Calculated properties

According to LDA, InAl3As2Sb2 (R3m) (at 6 GPa) (remark: without LO-TO splitting) has a highest phonon wavenumber at q = 0 (without LO–TO splitting) of 404 cm⁻¹.
At the PBEsol level, TiCrN (P4/nmm) (remark: without LO-TO splitting) shows a highest phonon wavenumber at q = 0 (without LO–TO splitting) of 636 cm⁻¹.
According to MACE-MPA-0 (machine-learned potential), Ca2MgS3 (Cc) (remark: without LO-TO splitting) has a highest phonon wavenumber at q = 0 (without LO–TO splitting) of 292 cm⁻¹.
At the r²SCAN level, Sr2CaInO (P4/mmm) (remark: without LO-TO splitting) shows a highest phonon wavenumber at q = 0 (without LO–TO splitting) of 312 cm⁻¹.
According to PBEsol, MnRu2Bi (Fm-3m) (remark: without LO-TO splitting) has a highest phonon wavenumber at q = 0 (without LO–TO splitting) of 206 cm⁻¹.
At the PBEsol level, Ti2NbV3N6 (R3) (remark: without LO-TO splitting) shows a highest phonon wavenumber at q = 0 (without LO–TO splitting) of 639 cm⁻¹.
According to PET-OMat-S (machine-learned potential), Lu2RhNi3 (R-3m) (remark: without LO-TO splitting) has a highest phonon wavenumber at q = 0 (without LO–TO splitting) of 282 cm⁻¹.
At the PET-OMat-S (machine-learned potential) level, Nb2Pt3 (I4/mmm) (in the unit cell of Hf2Pt3) (remark: without LO-TO splitting) shows a highest phonon wavenumber at q = 0 (without LO–TO splitting) of 192 cm⁻¹.
At the r²SCAN+D3(BJ) level, MgTiO3 (Cmc21) (remark: without LO-TO splitting) shows a highest phonon wavenumber at q = 0 (without LO–TO splitting) of 765 cm⁻¹. Experimentally, MgTiO3 (R-3) has a highest zone-centre phonon of 714 cm⁻¹ (powder, 293 K, Raman spectroscopy).
According to HSE06, LaHfAs (P4/nmm) (remark: without LO-TO splitting) has a highest phonon wavenumber at q = 0 (without LO–TO splitting) of 187 cm⁻¹.
At the r²SCAN level, MgZnSSe (R3m) (under biaxial strain of +3% in the (10-10) plane) (remark: without LO-TO splitting) shows a highest phonon wavenumber at q = 0 (without LO–TO splitting) of 368 cm⁻¹.
At the SevenNet-0 (machine-learned potential) level, ScAuF4 (P4/mmm) (remark: without LO-TO splitting) shows a highest phonon wavenumber at q = 0 (without LO–TO splitting) of 487 cm⁻¹.
At the HSE06 level, RuPtGa2 (P4/mmm) (remark: without LO-TO splitting) shows a highest phonon wavenumber at q = 0 (without LO–TO splitting) of 235 cm⁻¹.
According to PBEsol, ScTaO4 (I41/a) (remark: without LO-TO splitting) has a highest phonon wavenumber at q = 0 (without LO–TO splitting) of 790 cm⁻¹.
At the HISS level, BaY2O2 (I4/mmm) (remark: without LO-TO splitting) shows a highest phonon wavenumber at q = 0 (without LO–TO splitting) of 512 cm⁻¹.
At the PBEsol level, LaPdAu2 (R3m) (remark: without LO-TO splitting) shows a highest phonon wavenumber at q = 0 (without LO–TO splitting) of 169 cm⁻¹.
At the r²SCAN level, BeCd2Zn5S8 (R3m) (remark: without LO-TO splitting) shows a highest phonon wavenumber at q = 0 (without LO–TO splitting) of 611 cm⁻¹.
At the PBEsol level, zincblende SiGe (at 3 GPa) (remark: without LO-TO splitting) shows a highest phonon wavenumber at q = 0 (without LO–TO splitting) of 421 cm⁻¹. In experiments on Si0.5Ge0.5 (diamond-type random alloy, Fd-3m), the highest zone-centre phonon is 490 cm⁻¹ (film, 300 K, Raman scattering).
According to rVV10, 3R-GaSe (+3% [11-20]/[1-100] shear strain) (remark: without LO-TO splitting) has a highest phonon wavenumber at q = 0 (without LO–TO splitting) of 287 cm⁻¹. Experimentally, unstrained GaSe (γ, R3m) has a highest zone-centre phonon of 307.4 cm⁻¹ (single crystal, 298 K, A1 mode, Raman scattering).
At the PBEsol level, MoRhNi (P63/mmc) (on the lattice of TaRhNi) (remark: without LO-TO splitting) shows a highest phonon wavenumber at q = 0 (without LO–TO splitting) of 230 cm⁻¹.
According to PBEsol, KNaTl2I4 (P2/m) (remark: without LO-TO splitting) has a highest phonon wavenumber at q = 0 (without LO–TO splitting) of 126 cm⁻¹.
According to optPBE-vdW, Hf2TaAu (P4/mmm) (remark: without LO-TO splitting) has a highest phonon wavenumber at q = 0 (without LO–TO splitting) of 164 cm⁻¹.
According to r²SCAN, Cu2InGaTe4 (I-4) (under biaxial strain of +1.5% in the (110) plane) (remark: without LO-TO splitting) has a highest phonon wavenumber at q = 0 (without LO–TO splitting) of 191 cm⁻¹.
According to PET-OMat-S (machine-learned potential), LaNi3Cu2 (P6/mmm) (under biaxial strain of -2.4% in the (0001) plane) (remark: without LO-TO splitting) has a highest phonon wavenumber at q = 0 (without LO–TO splitting) of 286 cm⁻¹.
At the r²SCAN level, AlBP2 (P3m1) (at 6 GPa) (remark: without LO-TO splitting) shows a highest phonon wavenumber at q = 0 (without LO–TO splitting) of 730 cm⁻¹.
At the PBEsol level, YInN2 (I-42d) (remark: without LO-TO splitting) shows a highest phonon wavenumber at q = 0 (without LO–TO splitting) of 561 cm⁻¹.
According to HSE06, Sr2Co2GaGe (P4mm) (in the unit cell of Sr2Ir2GaGe) (remark: doubtful: the cells may be in different spin or electronic states, so their differences needn't come from the stated change; without LO-TO splitting) has a highest phonon wavenumber at q = 0 (without LO–TO splitting) of 252 cm⁻¹.
At the PBEsol level, MgZn2SeTe2 (Imm2) (remark: without LO-TO splitting) shows a highest phonon wavenumber at q = 0 (without LO–TO splitting) of 271 cm⁻¹.
According to PBEsol+D3, Li2Mg2SbP (P4mm) (remark: without LO-TO splitting) has a highest phonon wavenumber at q = 0 (without LO–TO splitting) of 399 cm⁻¹.
According to rev-vdW-DF2, S (Cmme) (at 2 GPa) (remark: without LO-TO splitting) has a highest phonon wavenumber at q = 0 (without LO–TO splitting) of 716 cm⁻¹. Measurements on S (Fddd) at ambient pressure find a highest zone-centre phonon of 476.8 cm⁻¹ (vibrational spectroscopy below 20 K).
According to PBEsol, Rb2ZrClI3Br2 (Cm) (remark: without LO-TO splitting) has a highest phonon wavenumber at q = 0 (without LO–TO splitting) of 298 cm⁻¹.
At the PBEsol level, YSc3Al4Sn4 (Cm) (remark: without LO-TO splitting) shows a highest phonon wavenumber at q = 0 (without LO–TO splitting) of 287 cm⁻¹.